- ordered Mg0.75Hg0.25Te (space group #215): DD-RSH-CAM theoretical band gap 2.31 eV
- KAgTiF6 (space group #149), on the lattice of KAgZrF6: BLYP theoretical band gap 2.92 eV
- KrCl2 (space group #136): vdW-DF3-opt2 theoretical band gap 2.58 eV
- CsCl-type FeAl: PBEsol+SOC theoretical band gap 0.00 eV [lab value: band gap = 0 eV (metallic, no gap)]
- ordered Si0.75Ge0.25O2 (space group #47): DD-r2SCANH theoretical band gap 8.08 eV
- ordered Cs0.5Rb0.5Cu2VS4 (space group #6): GGA-PBEsol theoretical band gap 1.13 eV
- SnSi2Ge3 (space group #8), -2% biaxial strain in the (001) plane: LC-ωPBE theoretical band gap 4.81 eV
- Sr2F2ClBr (space group #99), on the lattice of Ba2F2ClBr: M11 theoretical band gap 11.01 eV